[GGA-PBEsol] Ag8O3S (P-42m): calculated band gap = 0.2 eV
[r²SCAN] SrNbO3 (Imma, #74): density of states within about 0.2 eV of the Fermi level = 0.261 states/eV per atom
[GGA-PBE] SbNbP2Cl2 (P-6m2, #187) (remark: doubtful: it includes the strain energy of another functional's geometry): formation energy = -0.3 eV per atom
[GGA-PBE] beta-NaFeO2-type zinc germanium nitride, +1.2% biaxial strain in the (001) plane: volume = 12 Å³ per atom [measured: unstrained ZnGeN2 (Pna21): volume 11.40 Å³/atom (diffraction)]
[GGA-PBE] silicon dioxide (SiO2) (Imma, #74), -0.8% biaxial strain in the (100) plane: longest distance from O to its first shell of neighbours = 1.622 Å
[GGA-PBEsol] Mg4PbSiO8 (F-43m, #216): volume = 11 Å³ per atom
[GGA-PBE] MgCdZn2O4 (Cm, #8): formation energy = -1.6 eV per atom
[LDA] defect chalcopyrite cadmium gallium selenide, +1.5% biaxial strain in the (001) plane: mean electron effective mass = 0.12 electron masses [measured: unstrained CdGa2Se4 (I-4): electron mass 0.14 m_e (single crystal, 13 K, analysis of measured exciton spectra)]
[GGA-PBE] RuNbO4 (Cmmm), at 5 GPa: net magnetic moment = 0.1 μB per atom
[r²SCAN] Ge2C (Imm2, #44): calculated band gap = 0.0 eV
[GGA-PBE] lanthanum lutetium oxide (LaLuO3) (C2/m, #12), -0.75% uniaxial strain along [010]: energy relative to the unstrained cell = 0.269 meV/atom, uniaxial stress, positive in tension = -0.671 GPa
[GGA-PBEsol] SbO2F (P4/mmm): volume = 15 Å³ per atom